| crystal | symmetry | theory | volume [Å3/atom] | expt. |
|---|---|---|---|---|
| TiAl₂AuS₅ | P3m1 | r²SCAN+rVV10 | 19.2 | - |
| NiTa₂O₄Se₂ | C2/c | r²SCAN+rVV10 | 15.4 | - |
| Bi₂AlNd | C222₁ | r²SCAN+rVV10 | 28.7 | - |
| ReHfSr₂O₆ | Fm3̄m | r2SCAN | 13.3 | - |
| Cr₂HoSi₂ | I4/mmm | r2SCAN | 16.7 | volume = 16.07 Å³/atom (diffraction) |
| Sn₂Cu₂O₅ | P1 | r²SCAN+rVV10 | 12.3 | - |
| RuSiO5 | C2/m | r²SCAN+U | 14.4 | - |
| Cu₄Ru₂Si | Cmc2₁ | r2SCAN | 12.2 | - |